Within HSEsol, the (100) face of IrRhCo2 [I-4m2, #119] (film thickness 3.6 Å) is found to have a WF of 4.72 eV. Within vdW-DF-cx, an ultrathin sheet of Lu2PbCl2 [R-3m, #166] (3L) is found to have a WF of 3.39 eV. The (010) face of Pd2Au3Sn2 [C2/m, #12] (film thickness 5.2 Å) was studied in r2SCAN, where its near-Fermi-level density of states (DOS, window half-width ≈ 0.2 eV) equals 0.436 states/eV per atom. The point defect Pb_Ge (site 1 of 2) in Pd2Ge [P31m, #157] (1/9 substitution) was studied in HSE06, where its near-Fermi-level density of states (DOS, window half-width ≈ 0.4 eV) equals 0.185 states/eV per atom. Within PBEsol, the (001) surface of Pd6Au5In [Immm] (18.7 Å film) is found to have a calculated VBM–CBM gap of 0.00 eV. Within PBEsol, the point defect Ni_Ir (site 1 of 2) in Y2Ir4RhB4 [Fmmm, #69] (1/12 substitution) is found to have a near-Fermi-level density of states (DOS, window half-width ≈ 0.4 eV) of 0.339 states/eV per atom. The (110) surface of Al2CS [I-42d] (7.1 Å film) was studied in HISS, where its EA equals 3.29 eV. The neutral point defect Se_i in Ba2ZnSe3 [Pnma, #62] (48-site supercell, all Δμ = 0 relative to the elemental phases) was studied in PET-MAD-S 1.6 (machine-learned potential), where its ΔEf equals 1.54 eV. Within r2SCAN, the point defect Ga_Cd in ordered Cd0.25Zn0.75Se [Cm, #8] (1/4 substitution) is found to have a calculated maximum bandgap in the neighbourhood of the Fermi energy of 1.275 eV and a calculated E_LUMO − E_HOMO of 0.000 eV. In experiments on Cd0.25Zn0.75Se (alloy, F-43m), the band gap is 2.46 eV (film, 15 K, photoluminescence). Within r2SCAN, Hf6Re2WPt3 [Cmmm, #65] is found to have a polycrystalline transverse sound velocity of 2.182 km/s and an elastic Debye temperature θD of 278.6 K. Within LDA, a neutral Ga interstitial in In5GaP3As3 [Pmm2] (24-atom cell, from the pure elements) (remark: doubtful: it includes the strain energy of another functional's geometry) is found to have a ΔEf of 1.78 eV. Sr2MgPd4Si3 [P-4m2, #115] was studied in r2SCAN+rVV10+SOC, where its near-Fermi-level density of states (DOS, window half-width ≈ 0.4 eV) equals 0.490 states/eV per atom.